Computed values

At the DFT (PBE) level, a (11-20) slab of B2NP (P3m1, #156) (film thickness 10.1 Å) shows an electron affinity of 4.10 eV.
According to GFN1-xTB (tight binding), a P-on-Si substitution (site 4 of 9) in ordered Ge0.5Si4.5C2 (Cm, #8) (1 in every 18 substituted) has a density of states within about 0.4 eV of the Fermi level of 0.189 states/eV per atom.
At the MACE-MPA-0+D3(BJ) (machine-learned potential) level, K5Sr2P3 (I4/mmm, #139) shows a shear modulus (Hill average) of 15.03 GPa, a Young's modulus (Hill average) of 37.55 GPa, an elastic constant C11 of 45.31 GPa, an elastic constant C12 of 17.84 GPa, an elastic constant C13 of 14.51 GPa and an elastic constant C33 of 40.82 GPa.
At the DFT (PBEsol) level, a (10-10) slab of NiFe (R-3m, #166) (film thickness 4.3 Å) shows a net magnetic moment of 1.75 μB/atom.
At the DFT (PBEsol) level, a neutral W-on-Mo antisite (site 2 of 2) in WMo4C5 (Amm2) (30-atom cell) shows a density of states within about 0.4 eV of the Fermi level of 0.204 states/eV per atom.
According to DFT (PBEsol), a (0001) slab of AuAg3 (P6_3/mmc, #194) (film thickness 9.4 Å) has a mean distance to the nearest neighbour of 2.857 Å, a distance between the film's outermost nuclei of 6.998 Å and a shortest distance between two atoms of 2.853 Å.
At the r2SCAN meta-GGA level, a Co-on-Ni substitution (10-fold site) in PtNi3Ge2Si2 (Amm2, #38) (1 in every 12 substituted) shows a density of states within about 0.4 eV of the Fermi level of 0.239 states/eV per atom.
At the rVV10 level, a (10-10) slab of zirconium mononitride (P6_3/mmc, #194) (film thickness 11.0 Å) (remark: doubtful: it includes the strain energy of another functional's geometry) shows a surface energy of 2.29 J/m2.
According to PET-OMat-S (machine-learned potential), FeCoB (Ima2, #46) (remark: without LO-TO splitting) has a highest zone-center phonon frequency of 532 cm-1.
In the lab, PbS (Fm-3m) shows an ionisation energy of 5 eV (photoemission threshold). According to HSE06@PBE, a (001) slab of B1 lead sulphide (film thickness 5.9 Å) has an ionization energy of 4.71 eV.
At the MACE-MPA-0 (machine-learned potential) level, Ge4BiSb3Te10 (Pm) shows a formation energy of -0.11 eV/atom.
According to PW91, a (11-20) slab of ordered Mg0.5Zn0.5Se (P3m1, #156) (film thickness 4.1 Å) (remark: doubtful: it includes the strain energy of another functional's geometry) has a surface energy of 0.35 J/m2.
According to DFT (PBEsol), CuAu-type NiPt has a lattice constant a of 2.681 Å and a lattice constant c of 3.566 Å.
According to PBE+D3(BJ), Cl substituting for O in SnO (Pmn21) (1 in 16) has a lattice constant a of 3.379 Å, a lattice constant b of 5.789 Å, a lattice constant c of 3.964 Å, a mean distance from the doped site to its 3 nearest neighbours of 2.809 Å and a change in volume per atom of 3.568 %.
According to DFT (PBEsol), a (11-20) slab of 3R-silver indium oxide (film thickness 4.9 Å) has a mean distance to the nearest neighbour of 2.040 Å, a distance between the film's outermost nuclei of 3.270 Å and a shortest distance between two atoms of 2.013 Å.
At the SevenNet-l3i5+D3(BJ) (machine-learned potential) level, In5GaSb5As (Cm) shows a longitudinal speed of sound in a polycrystal of 3.298 km/s, a transverse speed of sound in a polycrystal of 1.546 km/s and an elastic Debye temperature of 161.8 K.
At the PBE+D3(BJ) level, ordered Zr0.5Ti0.5Se2 (P2/m, #10) shows a lattice constant a of 5.928 Å, a lattice constant b of 3.613 Å, a lattice constant c of 6.265 Å, a density of 5.630 g/cm³, a mean distance to the nearest neighbour of 2.586 Å and a β of the conventional cell of 90.07 °.
At the DFT (PBEsol) level, a (110) slab of tantalum tetratelluride (P4/mcc, #124) (film thickness 18.4 Å) shows a surface energy of 0.27 J/m2.
At the rSCAN level, a neutral Te-on-Ge antisite (site 4 of 4) in Ge4STe3 (Pm) (32-atom cell, from the pure elements) (remark: doubtful: it includes the strain energy of another functional's geometry) shows a formation energy of 1.06 eV.
At the r2SCAN meta-GGA level, a neutral N vacancy (site 1 of 2) in ordered YSc1.5Al0.5N3 (C2/m, #12) (36-atom cell, μ_i = μ_i(pure element)) (remark: doubtful: it includes the strain energy of another functional's geometry) shows a formation energy of 3.61 eV.
According to r²SCAN+rVV10, an In-on-Si substitution (site 3 of 3) in Si5C3Ge2 (I-4m2, #119) (x_In = 20%) has a density of states within about 0.4 eV of the Fermi level of 0.117 states/eV per atom.
At the optB86b-vdW level, a S-on-As substitution (3-fold site) in a sheet of arsenic(III) telluride (x_S = 12.5%) (remark: doubtful) shows a work function of 4.66 eV.
According to r2SCAN meta-GGA, ordered Hf0.25Ti0.25Zr0.5O2 (C222, #21) has a lattice constant a of 5.575 Å, a lattice constant b of 10.43 Å and a lattice constant c of 5.582 Å.
As measured, HfC (Fm-3m) has a work function of 4.63 eV. According to DFT (PBEsol), a (001) slab of rock-salt hafnium monocarbide (film thickness 11.5 Å) has a work function of 4.26 eV.